| Crystal | Symmetry | Case | experiment | Functional | Cell volume per atom [Å3/atom] |
|---|---|---|---|---|---|
| bcc tin | Im-3m | - | Sn (I41/amd): volume = 27.06 Å³/atom (298 K, diffraction) | vdW-DF2 | 33.6 |
| Co2Ni3Pt5Cu6 | P1 | P1 site ordering, fraction of unlike pairs = 47% | - | DFT (PBEsol) | 12.4 |